Simulation summary

At the r2SCANh level, Pb substituting for Ni in wolframite-type NiMoO4 (P2/c) (1 in 4) (remark: not the ground state) shows a calculated largest gap near EF of 1.972 eV, a calculated occupied-unoccupied gap of 1.972 eV, a total spin moment ms of the cell of 6 μB and a largest local spin magnetic moment μ_spin of 1.744 μB. As measured, undoped NiMoO4 (P2/c) has a band gap of 1.7 eV (polycrystal, 295 K, optical reflectance edge). At the RS-DDH level, Pb3TeO4I2 (C2) shows a calculated largest gap near EF of 2.867 eV and a calculated occupied-unoccupied gap of 2.867 eV. According to DFT-HSE06, MgCd₂ZnO₄ (Cm, #8) has a calculated largest gap near EF of 1.982 eV and a calculated occupied-unoccupied gap of 1.982 eV. According to DFT-HSE06, Sn replacing Al (SnAl) (site 3 of 3) in In₃Al₃PAs₅ (R3, #146) (site fraction 1/6) has a calculated largest gap near EF of 0.821 eV and a largest local spin magnetic moment μ_spin of 0.151 μB. According to DFT-HSE06, a neutral vacant N site (VN) (site 2 of 3) in In₂Al₄N₃P₃ (P3m1, #156) (48-atom supercell) has a calculated largest gap near EF of 0.349 eV, a calculated occupied-unoccupied gap of 0.000 eV and a largest local spin magnetic moment μ_spin of 0.087 μB. According to SCAN+rVV10, Al replacing Si (AlSi) in CuInSiO₄ (Imma, #74) (site fraction 1/6) has a calculated largest gap near EF of 0.222 eV and a calculated occupied-unoccupied gap of 0.000 eV. At the DFT-PBEsol level, Cu replacing Zn (CuZn) in ordered Mg₀.₂₅Zn₀.₇₅S (P4̄3m, #215) (site fraction 1/12) shows a calculated largest gap near EF of 2.029 eV and a calculated occupied-unoccupied gap of 0.000 eV. In experiments on Mg0.25Zn0.75S (alloy, P63mc), the band gap is 3.95 eV (film, 300 K, optical transmission). At the DFT-r2SCAN level, a neutral In vacancy (site 2 of 2) in TlIn4I5 (Immm) (30-atom cell) shows a calculated largest gap near EF of 1.697 eV and a calculated occupied-unoccupied gap of 0.000 eV. At the DFT-HSE06 level, Au replacing Pd (AuPd) in Ti₂Pd₂AlSb (I4̄2d, #122) (site fraction 1/8) shows a calculated largest gap near EF of 0.789 eV and a calculated occupied-unoccupied gap of 0.000 eV. At the AM05 level, a neutral Sr vacancy in Na2SrSnI6 (R3) (40-atom cell) shows a calculated largest gap near EF of 2.564 eV and a calculated occupied-unoccupied gap of 0.000 eV. According to DFT-HSE06, Cd replacing Ge (CdGe) in chalcopyrite ZnGeP₂ (I4̄2d, #122) (12.5% Cd-doped) has a calculated largest gap near EF of 1.465 eV and a calculated occupied-unoccupied gap of 0.000 eV. Experimentally, undoped ZnGeP2 (I-42d) has a band gap of 2.2 eV. At the RS-DDH level, Na₅MoNO₄ (Cmcm, #63) shows a calculated largest gap near EF of 5.558 eV and a calculated occupied-unoccupied gap of 5.558 eV. According to GW (G0W0 from HSE06), Al₃BP₃As (Pmm2, #25) has a calculated largest gap near EF of 1.455 eV and a calculated occupied-unoccupied gap of 1.455 eV. At the TASK level, Na replacing Cs (NaCs) in cubic CsK₂Sb (site fraction 1/8) shows a calculated largest gap near EF of 2.300 eV and a calculated occupied-unoccupied gap of 2.300 eV. When CsK2Sb (cubic, Fm-3m) is measured, the band gap is 1.0 eV (p-type photocathode). According to HSE03, a neutral Te interstitial in KCuTe (P63/mmc) (24-atom cell) (remark: doubtful) has a calculated largest gap near EF of 0.705 eV. At the PBEsol+U level, H substituting for O in anatase TiO2 (I41/amd) (12.5% H) shows a calculated largest gap near EF of 2.157 eV and a calculated occupied-unoccupied gap of 0.000 eV. Experiment gives undoped TiO2 (anatase, I41/amd) a band gap of 3.2 eV. According to DFT (LDA), Cd₄SSe₂Te (I4̄2m, #121) has a calculated largest gap near EF of 0.358 eV and a calculated occupied-unoccupied gap of 0.358 eV. According to GW (G0W0 from r2SCAN), a neutral vacant F site (VF) (site 3 of 3) in Mg₂AgF₅ (Cmcm, #63) (48-atom supercell) (remark: doubtful) has a calculated largest gap near EF of 2.219 eV. At the DFT-HSE06 level, I replacing Te (ITe) (site 3 of 3) in Cd₄ZnSe₂Te₃ (C2, #5) (site fraction 1/9) shows a calculated largest gap near EF of 1.276 eV and a calculated occupied-unoccupied gap of 0.000 eV. According to revM06, BiO2 (Pnna) has a calculated largest gap near EF of 4.048 eV and a calculated occupied-unoccupied gap of 4.048 eV. In the lab, BiO2 (monoclinic, C2/c) shows an optical gap of 2.0 eV (powder, UV-Vis diffuse reflectance). According to DFT-HSE06, O replacing F (OF) in NaLi₂MoF₆ (R3̄, #148) (site fraction 1/24) has a calculated largest gap near EF of 2.370 eV, a calculated occupied-unoccupied gap of 2.370 eV, a total spin moment ms of the cell of 11 μB and a largest local spin magnetic moment μ_spin of 2.003 μB. At the mBEEF level, Br replacing Te (BrTe) in B3 BeTe (site fraction 1/27) shows a calculated largest gap near EF of 2.372 eV and a calculated occupied-unoccupied gap of 0.000 eV. In experiments on undoped BeTe (zinc blende, F-43m), the band gap is 2.8 eV (300 K, indirect, optical reflection). According to HISS, N replacing O (NO) (1-fold site) in SeO₂ (P2₁2₁2₁, #19) (site fraction 1/16) has a calculated largest gap near EF of 3.187 eV, a calculated occupied-unoccupied gap of 3.187 eV, a total spin moment ms of the cell of 1 μB and a largest local spin magnetic moment μ_spin of 0.704 μB. According to DFT-r2SCAN, a neutral vacant Te site (VTe) (site 4 of 5) in ordered Hg₀.₈₇₅Zn₀.₁₂₅Te (Amm2, #38) (32-atom supercell) has a calculated largest gap near EF of 0.434 eV and a calculated occupied-unoccupied gap of 0.434 eV. At the rev-vdW-DF2+U level, Te substituting for Zn (6-fold site) in Zn2TiO4 (P4322) (1 in 8) (remark: doubtful) shows a calculated largest gap near EF of 0.699 eV. When undoped Zn2TiO4 (cubic inverse spinel, Fd-3m) is measured, the optical gap is 3.44 eV (direct Tauc plot, phase assigned within multiphase powder, diffuse reflectance Tauc plot). At the DFT-HSE06 level, SrCu2B2O6 (I4/mcm) (remark: not the ground state; doubtful) shows a calculated largest gap near EF of 3.356 eV. At the DFT-HSE06 level, Si₄C₃Ge (Pmc2₁, #26) shows a calculated largest gap near EF of 1.329 eV and a calculated occupied-unoccupied gap of 1.329 eV. According to HISS, Rh replacing Co (RhCo) in AgCoF₄ (P2/m, #10) (site fraction 1/4) (remark: doubtful) has a calculated largest gap near EF of 2.254 eV. According to DFT-HSE06, Ca replacing Cd (CaCd) in cinnabar-phase CdTe (16.7% Ca-doped) has a calculated largest gap near EF of 1.195 eV and a calculated occupied-unoccupied gap of 1.195 eV. When undoped CdTe (F-43m) is measured, the band gap is 1.45 eV (bulk). According to DFT-PBEsol, As replacing O (AsO) (site 3 of 4) in CaGa₄O₇ (C2/c, #15) (site fraction 1/14) has a calculated largest gap near EF of 0.635 eV and a calculated occupied-unoccupied gap of 0.635 eV. At the r2SCAN+D3(BJ) level, a neutral vacant S site (VS) (site 6 of 7) in ordered MoS₁.₇₅Te₀.₂₅ (Cm, #8) (24-atom supercell) shows a calculated largest gap near EF of 0.284 eV and a calculated occupied-unoccupied gap of 0.284 eV. According to DFT-HSE06, Li₂Ti₆O₁₃ (C2/m, #12) has a calculated largest gap near EF of 4.648 eV and a calculated occupied-unoccupied gap of 4.648 eV. In the lab, it shows a band gap of 3.52 eV (powder).